SnGe₂Se₃ (C2/m, #12)
functional: DFT-HSE06
remark: doubtful: the step to a band edge, which was taken from another method's bands, may not hold here
theoretical bandgap energy: 0.00 eV

MgTiO₃ (P4mm, #99)
functional: DFT-r2SCAN
atomic volume: 12.4 Å³ per atom
lab value: MgTiO3 (R-3): volume 10.25 Å³/atom (diffraction)

Pb2NbSnO6 (P4/mmm)
functional: DFT (LDA)
atomic volume: 13.4 Å³ per atom

BaZr3O6 (R32)
functional: DFT-PBEsol
atomic volume: 13.6 Å³ per atom